DFT results

Ru2CoNiSi8 (P2/m) / SCAN (remark: doubtful: it includes the strain energy of another functional's geometry) / formation energy: -0.35 eV atom⁻¹
10H-ZnS, under uniaxial strain of -1.5% in the [11-20] direction, other dimensions fixed / r2SCAN / effective mass of electrons: 0.20 m₀ [measured: unstrained ZnS (hexagonal (C6v)): electron mass 0.28 m_e (single crystal)]
rutile VO2, biaxially strained by -1.2% in the (001) plane / WC / electronic DOS in a window of about ±0.2 eV centered on the Fermi energy: 0.504 states/eV per atom / spin polarisation in the vicinity of the Fermi level: 98.86 % / largest on-site spin moment: 1.036 Bohr magnetons
Sn2AlTaO6 (P4/mmm) / PBE / calculated minimum direct energy gap: 1.242 eV
SrZrTe6, sheet, +0.75% biaxial strain in its plane / PBEsol (remark: doubtful) / work function Φ: 4.47 eV
Pt3Pb2TeS (R3m), -1.5% biaxial strain in the (0001) plane / PBE / length of lattice vector a: 6.215 Å / c-axis lattice parameter: 14.73 Å / density: 11.72 g/cc / mean nearest-neighbour (NN) spacing: 2.576 Å / shortest Te–neighbor distance in the first coordination shell: 2.610 Å / maximum distance from Te to its first-shell neighbors: 2.610 Å
ordered Sn0.5Si0.5O2 (P21), biaxially strained by +1% in the (010) plane / SevenNet-l3i5+D3(BJ) (machine-learned potential) / atomic volume: 14.6 Å^3/atom
ordered HgS0.2Se0.8 (R3m), under uniaxial strain of +2% in the [0001] direction, other dimensions fixed / r2SCAN / calculated band gap: 0.00 eV
ordered Mg0.25Zn0.75Se (P3m1), under biaxial strain of +4.5% in the (0001) plane, other dimensions fixed / PBE / mean nearest-neighbour (NN) spacing: 2.541 Å / shortest Se–neighbor distance in the first coordination shell: 2.515 Å / maximum distance from Se to its first-shell neighbors: 2.647 Å
ordered Ge0.5Si3Sn0.5C3 (R3m), ε_[11-20] = -2%, uniaxial / MACE-MPA-0 (machine-learned potential) / E_strained − E_unstrained: 3.791 meV atom⁻¹ / uniaxial stress (+ tensile, − compressive): -4.956 GPa
ordered Hf0.5Zr0.5O2 (P21/c) / PBE (remark: doubtful: it includes the strain energy of another functional's geometry) / energy relative to the P21 phase: 32.15 meV atom⁻¹
Ga3Al5As8 (P3m1), P3m1 order with 38% unlike pairs / r2SCAN / density: 4.288 g/cc / mean nearest-neighbour (NN) spacing: 2.454 Å / length of lattice vector a: 4.001 Å / c-axis lattice parameter: 26.35 Å
TbZn2Ga (Fm-3m) / MACE-MPA-0 (machine-learned potential) / atomic volume: 18.3 Å^3/atom
alpha-quartz SiO2, biaxially strained by +1.6% in the (0001) plane / PBE (remark: without LO-TO splitting) / highest Γ-point phonon frequency: 1141 cm⁻¹ [measured: unstrained SiO2 (P3221): highest zone-centre phonon 1157 cm⁻¹ (1.5 K, infrared reflectivity fit)]
Pb4SSe3 (P4/mmm) / PET-MAD-S 1.6 (machine-learned potential) / formation energy: -0.69 eV atom⁻¹
face-centered cubic Li, biaxially strained by +2% in the (111) plane / MEAM (force field) / atomic volume: 21.9 Å^3/atom [measured: unstrained Li (Fm-3m): volume 21.35 Å³/atom (diffraction)]